Simulation summary

| Compound | Space group | System | Functional | Calculated smallest direct gap [eV] | experiment |
|---|---|---|---|---|---|
| GaBNP | P3m1 | - | WC | 0.442 | - |
| La3AgGeS7 | P63 | +1% biaxial strain in the (0001) plane | HSE06@PBE | 3.564 | unstrained La3AgGeS7 (hexagonal, P63): band gap = 2.5 eV |
| SnPt2S6 | P-31m | -1% biaxial strain in the (0001) plane | rev-vdW-DF2 | 1.160 | - |
| Sn2ZrTiO6 | P4mm | - | r2SCAN meta-GGA | 2.742 | - |
| 1T-hafnium diselenide | P-3m1 | +3% biaxial strain in the (0001) plane, other dimensions held | PW91 | 1.219 | unstrained HfSe2 (1T, P-3m1): smallest direct gap = 2.02 eV (reflectivity) |
| tetragonal lead titanate | P4mm | -3% biaxial strain in the (001) plane | DFT-LDA | 2.728 | - |
| CaCd2As2 | P-3m1 | -1% biaxial strain in the (0001) plane | PBEsol+D3 | 0.444 | - |
| boron nitride | P-6m2 | - | GW (G₀W₀@PBE) | 5.874 | BN (hexagonal (layered), P63/mmc): smallest direct gap = 6.42 eV (film, 300 K, photocurrent excitation spectroscopy) |
| hafnium germanate | Cmmm | - | GW (G₀W₀@PBE) | 3.289 | - |
| WMoSe4 | - | two-dimensional structure, +1% biaxial strain in its plane | HSE06 hybrid DFT | 1.991 | - |
| zinc selenide | - | - | HSE03 | 2.309 | band gap = 2.69 eV (bulk, UV-Vis absorption) |
| beta-Ge3N4 | P63/m | started as P63 | HSE06@PBE | 3.599 | - |
| Al3P2As | P3m1 | - | GW (G₀W₀@PBE) | 3.023 | - |
| rock-salt barium telluride | - | - | DFT-LDA | 1.668 | - |
| Pb2ZrSnO6 | I4mm | on the lattice of Pb2ZrTiO6 | DFT (PBE) | 2.754 | - |
| GeBi2Sb2S7 | P3m1 | - | PBE0@PBE | 1.440 | - |